Compound & Symmetry & Case & Theory & Remark & Result & observed \\
\hline
Ca2TiMnO6 & P4/mmm & - & PW91 & not the ground state & magnetic moment 0.3 μ_B/atom & - \\
ordered Sn$_{0.5}$Ge$_{0.5}$S & No. 8 & (001) plane strained biaxially by -0.75% & DFT-LDA & doubtful & minimum first-shell coordination distance d$_{min}$ of S 2.603 angstrom & - \\
Eu$_{5}$Ru$_{3}$Al$_{2}$ & No. 199 & - & PBE+U & - & formation energy from the elements 0.0 eV per atom & - \\
Cu$_{2}$WS$_{2}$Se$_{2}$ & No. 3 & under uniaxial strain of +4.5% in the [010] direction & B3LYP & - & computed direct band gap 2.726 eV & - \\
ordered ScIn$_{0.5}$Ga$_{0.5}$S$_{3}$ & No. 187 & - & GGA-PBE & doubtful: it includes the strain energy of another functional's geometry & formation energy from the elements -1.1 eV per atom & - \\
w-AlN & - & at the lattice parameters of GaN & r²SCAN & without LO-TO splitting & highest phonon wavenumber at q = 0 (without LO–TO splitting) 673 cm-1 & AlN (F-43m): highest zone-centre phonon = 646 cm⁻¹ (film, infrared spectroscopic ellipsometry) \\
RuCoNi & No. 156 & (0001) plane strained biaxially by +1% & GGA-PBE & - & average DOS within approximately ±0.2 eV of the Fermi level 1.434 states/eV per atom; average Fermi velocity 2.968 10⁵ m/s; spin polarisation in the vicinity of the Fermi level -19.08 %; maximum site-projected spin moment 1.393 Bohr magnetons & - \\
NiCu & P-6m2 & - & SevenNet-0 (machine-learned potential) & - & volume 11 Å^3/atom & - \\
Sn2SO5 & C2/m & - & GGA-PBEsol & - & volume 15 Å^3/atom & - \\
BaMn$_{2}$Bi$_{2}$ & No. 139 & (100) plane strained biaxially by +1.2% & DFT-LDA & - & magnetic moment 0.0 μ_B/atom & - \\
tetragonal PbTiO3 & P4mm & - & r2SCAN0 & - & computed band gap E$_{g}$ 3.9 eV & - \\
GaB$_{5}$N$_{4}$P$_{2}$ & No. 38 & pressure: 1.5 GPa & HSE06@PBE & - & computed direct band gap 1.327 eV & - \\